Computed values

When CuMg2InSe4 in I-42m is calculated with r²SCAN+rVV10, the formation energy is -1.0 eV per atom. When PdCa₂Si in P2₁/m, no. 11 is calculated with r2SCAN meta-GGA, the formation energy is -0.7 eV per atom. We ran r²SCAN+rVV10 on ordered Sn₀.₂₅Ge₀.₇₅Te in R3m, no. 160 and found that its formation energy is -0.1 eV per atom. We ran r²SCAN+rVV10 on SrRbBr₃ in Imma, no. 74 and found that its formation energy is -2.2 eV per atom. When Mo₃ZrB₂C₂ in Amm2, no. 38 is calculated with r2SCAN meta-GGA, the formation energy is -0.5 eV per atom. In the lab, MnCo2Si (Fm-3m) shows a formation enthalpy of -169.6 kJ/mol, or -0.4394 eV/atom (powder, 298 K, high-temperature direct synthesis calorimetry). When MnCo₂Si in Imm2, no. 44 is calculated with r2SCAN meta-GGA, the formation energy is -0.3 eV per atom. We ran r2SCAN meta-GGA on ScSbTe₃ in Pnma, no. 62 and found that its formation energy is -0.8 eV per atom. We ran r²SCAN+rVV10 on Fe₂K₃Se₄ in Pnma, no. 62 and found that its formation energy is -1.0 eV per atom. We ran r2SCAN meta-GGA on Ta3W13 in Pm-3m and found that its formation energy is -0.1 eV per atom. When BaSF in C2/m is calculated with r2SCAN meta-GGA, the formation energy is -2.9 eV per atom. When SnAlO₃ in P-31m, no. 162 is calculated with r2SCAN meta-GGA, the formation energy is -2.4 eV per atom. When BaBS3 in P1 is calculated with r²SCAN+rVV10, the formation energy is -1.3 eV per atom. We ran r²SCAN+rVV10 on AlCs₃Te₃ in P2₁/c, no. 14 and found that its formation energy is -1.2 eV per atom. When BaNiO2 in Cmcm is calculated with r²SCAN+U, the formation energy is -2.0 eV per atom. When CrCu₆O₈ in Fm-3m, no. 225 is calculated with r²SCAN+U+rVV10, the formation energy is -0.9 eV per atom. When ZnHfO3 in R-3c is calculated with r2SCAN meta-GGA, the formation energy is -2.9 eV per atom. We ran r²SCAN+rVV10 on Na₂Cu₂Si₄O₁₁·2H₂O in P-1, no. 2 and found that its formation energy is -2.1 eV per atom. We ran rev-vdW-DF2 on InSiTe₃ in P-31m, no. 162 and found that its formation energy is -0.2 eV per atom. When Pb5ZrTi4O15 in P4 is calculated with r²SCAN+rVV10, the formation energy is -2.6 eV per atom. We ran r2SCAN meta-GGA on Th3Pt5 in P-62m and found that its formation energy is -1.3 eV per atom. In the lab, WPbO4 (tetragonal, I41/a) shows a formation enthalpy of -1121.3 kJ/mol (298 K). We ran r²SCAN+U on raspite-type WPbO₄ and found that its formation energy is -2.0 eV per atom. We ran r2SCAN meta-GGA on Ti₈C₅ in R-3m, no. 166 and found that its formation energy is -0.8 eV per atom. When Al₅Mn₃ in P4/mmm, no. 123 is calculated with r2SCAN meta-GGA, the formation energy is -0.2 eV per atom. We ran HSE06 hybrid DFT on PtP₂ in C2/c, no. 15 and found that its formation energy is -0.7 eV per atom.